Computed values

* K2Sb2TeSe3 [P1], on the lattice of Rb2Sb2TeSe3: HSE06 calculated band-gap energy 1.98 eV
* BaCd2P2 [P-3m1], +1.5% biaxial strain in the (11-20) plane: WC calculated band-gap energy 0.48 eV [expt.: unstrained BaCd2P2 (P-3m1): band gap = 1.51 eV (extrapolated with Varshni's formula, for 0 K, by photoluminescence)]